| crystal | symmetry | theory | remark | result | experimental value |
|---|---|---|---|---|---|
| Cs2IrO3 | Immm | r²SCAN | the magnetic order is undecided | maximum magnetic moment on an individual atom 0.59 Bohr magnetons; magnetization 0.15 T; spin polarization ratio at the Fermi energy (absolute value) 59 %; ferromagnetic stabilization energy relative to the lowest competing magnetic order 0.0 meV per magnetic atom | - |
| Sr2Co2O5 | Pm | r2SCAN+U | - | maximum magnetic moment on an individual atom 2.92 Bohr magnetons; magnetization 0.00 T; spin polarization ratio at the Fermi energy (absolute value) 76 %; ferromagnetic stabilization energy relative to the lowest competing magnetic order -38 meV per magnetic atom | SrCoO2.5 (Ima2): ordered moment 3.12 μB (for Co, give or take 0.13, the larger of two, on the octahedral site, at 10 K, by neutron diffraction, on a powder) |
| Fe3Co4Ge | Im-3m | GGA-PBE | - | maximum magnetic moment on an individual atom 2.81 Bohr magnetons; magnetization 1.80 T; spin polarization ratio at the Fermi energy (absolute value) 39 %; ferromagnetic stabilization energy relative to the lowest competing magnetic order 121 meV per magnetic atom | - |
| KMnCl4 | R-3 | GGA-PBE | - | maximum magnetic moment on an individual atom 3.45 Bohr magnetons; magnetization 0.27 T; ferromagnetic stabilization energy relative to the lowest competing magnetic order 18 meV per magnetic atom | - |